Q: What does r2SCAN meta-GGA give for FeSi-type rhodium monosilicide?
A: The a is 4.6829 Å.
In the lab, it shows a = 4.676 Å (powder).

Q: What does transition-state theory on optB88-vdW//r²SCAN+rVV10 give for HfCl4 adsorbed on a full inhibitor layer of butylphosphonic acid (bound by BuPO3H2 → PC4H10O3* + ½ H2; 5.4 per nm²), less one molecule per cell, on bare tungsten(110) (surface cell area 1.48 nm²) (remark: not checked against measurements; the adsorbed precursor has a lower state, perhaps behind a barrier; the reference layer relaxed to a lower form; with estimated vibrations)?
A: The k_B T² d ln k_des/dT for molecular desorption at 250 °C is 0.53 eV, the lg(k_des/s⁻¹), molecular desorption, T = 150 °C is 10.1, the lg(k_des/s⁻¹), molecular desorption, T = 250 °C is 11.3 and the lg(k_des/s⁻¹), molecular desorption, T = 350 °C is 12.2.